{"compound": "Cu2HgSiTe2Se2", "space_group": "Fmm2", "system": "(001) facet", "method": "r2SCAN+rVV10", "surface energy [J/m²]": 0.45}
{"compound": "MgGa2SnN4", "space_group": "I-42m", "system": "(111) facet", "method": "DFT (r2SCAN)", "remark": "may be polar", "surface energy [J/m²]": 2.25}
{"compound": "Fe10AlB3", "space_group": "Fm-3m", "method": "DFT (r2SCAN)", "density [g/cm³]": 6.82, "energy above competing phases [meV/atom]": 90, "cohesive energy [eV/atom]": 5.04, "states at Fermi level [per eV per atom]": 0.44}
{"compound": "PrYMg4", "space_group": "F-43m", "system": "(111) facet", "method": "DFT (r2SCAN)", "remark": "on the Pr side of (111), nearest to Mg", "energy of H2's fragments side by side in r2SCAN [eV]": -1.30}
{"compound": "GeSi15", "space_group": "P1", "method": "hybrid DFT (HSE06)", "density [g/cm³]": 2.53, "energy above competing phases [meV/atom]": 4}
{"compound": "Ruddlesden-Popper Sr2ZrO4", "system": "(101) facet", "method": "DFT (r2SCAN)", "surface energy [J/m²]": 1.00}
{"compound": "AgHg2AlSe4", "space_group": "I-42m", "system": "interstitial O", "method": "the study of a defect (r2SCAN+rVV10, against HSE06's band edges)", "defect's formation energy in mid-gap, under the growth that favours it [eV]": 2.86, "interstitial's formation energy in mid-gap, from its element [eV]": -1.03}
{"compound": "Sn3S4", "space_group": "C2/m", "system": "(10-1) facet", "method": "r2SCAN+rVV10", "surface energy [J/m²]": 0.30}
{"compound": "Bi10Te3", "space_group": "R-3m", "method": "DFT (r2SCAN)", "formation energy [eV per atom]": -0.10}
{"compound": "MgZn2P2", "space_group": "P-3m1", "system": "(0001) facet", "method": "DFT (r2SCAN)", "ionization energy [eV]": 4.50}
{"compound": "Zr2BN", "space_group": "Cmcm", "method": "DFT (r2SCAN)", "formation energy [eV per atom]": -1.37}
{"compound": "MoTeSe", "space_group": "P-3m1", "method": "a fit to the RPA's screening (on r2SCAN's bands)", "inverse range of the screening [Å⁻¹]": 1.32}
{"compound": "LaRhZn", "space_group": "Pnma", "method": "DFT (r2SCAN)", "bulk modulus [GPa]": 87}
{"compound": "LaInO3", "space_group": "Ibca", "method": "hybrid DFT (HSE06)", "calculated least direct gap [eV]": 3.18}
{"compound": "ScMoO4", "space_group": "Pbcn", "method": "r2SCANh", "formation energy [eV per atom]": -2.81}
{"compound": "NbCrSi", "space_group": "P-62m", "system": "(20-21) facet", "method": "DFT (r2SCAN)", "surface energy [J/m²]": 2.29}
{"compound": "sulvanite-type Cu3NbTe4", "system": "neutral vacant copper site (Va_Cu), Cu-rich", "method": "DFT (r2SCAN)", "formation energy [eV]": 1.00}
{"compound": "Pd2AgAl", "space_group": "Fm-3m", "system": "(111) surface", "method": "DFT (r2SCAN)", "work function [eV]": 4.18}
{"compound": "CeNi2Si3", "space_group": "I4/mmm", "system": "(114) facet", "method": "RPBE", "adsorption energy of O by RPBE [eV]": -0.99, "adsorption energy of C by RPBE [eV]": 2.12, "adsorption energy of C less that of O by RPBE [eV]": 3.11}
{"compound": "HgCdTeSe", "space_group": "R3m", "system": "(01-18) facet", "method": "r2SCAN+rVV10", "surface energy [J/m²]": 0.32}
{"compound": "Sr2NiTaO6", "space_group": "I4/m", "system": "(103) facet", "method": "DFT (r2SCAN)", "surface energy [J/m²]": 1.21}
{"compound": "Ta3N5", "space_group": "Cmcm", "method": "r2SCANh", "volume [Å³ per atom]": 12.7, "experiment": "volume = 12.82 Å³/atom (diffraction)"}
{"compound": "sphalerite (ZnS)", "system": "neutral vacant sulfur site (Va_S), S-rich", "method": "DFT (r2SCAN)", "formation energy [eV]": 4.08}
{"compound": "Ag8Al7WO16", "space_group": "P-3m1", "method": "r2SCANh", "density [g/cm³]": 6.83, "energy above competing phases [meV/atom]": 174}
{"compound": "LaMgNi2Ge2", "space_group": "P-3m1", "system": "(10-12) facet", "method": "DFT (r2SCAN)", "adsorption energy of whole NH3 in r2SCAN [eV]": -0.93}
{"compound": "NbPtGe", "space_group": "Pnma", "method": "DFT (PBEsol)", "magnetic moment [μB per atom]": 0.00}
{"compound": "NiRhSb6", "space_group": "C2/m", "method": "DFT (r2SCAN)", "bulk modulus [GPa]": 87}
{"compound": "Lu2In", "space_group": "P6_3/mmc", "method": "DFT (r2SCAN)", "volume [Å³ per atom]": 25.9}
{"compound": "Y2HfO5", "space_group": "Cmcm", "system": "chlorine at an interstitial site (Cl_i)", "method": "r2SCAN, against HSE06's band edges", "defect's donor level, below the conduction-band bottom [eV]": 4.28, "defect's acceptor level, above the valence-band top [eV]": 1.51, "defect's deepest level, from the nearer band edge [eV]": 1.51}
{"compound": "La3CuGeS7", "space_group": "P63", "method": "DFT (r2SCAN)", "calculated band gap [eV]": 2.08, "experiment": "band gap = 2.57 eV (hexagonal, approximate value)"}
{"compound": "AlTa11N12", "space_group": "R32", "method": "DFT (LDA)", "volume [Å³ per atom]": 10.3}
{"compound": "Li5As4", "space_group": "C2/m", "system": "carbon at an interstitial site (C_i)", "method": "DFT (r2SCAN)", "binding energy of one added C atom [eV]": -2.83, "volume that one added C atom takes up [Å³]": 10.3, "change of the cell's net moment with one C atom added [μB]": 0.00}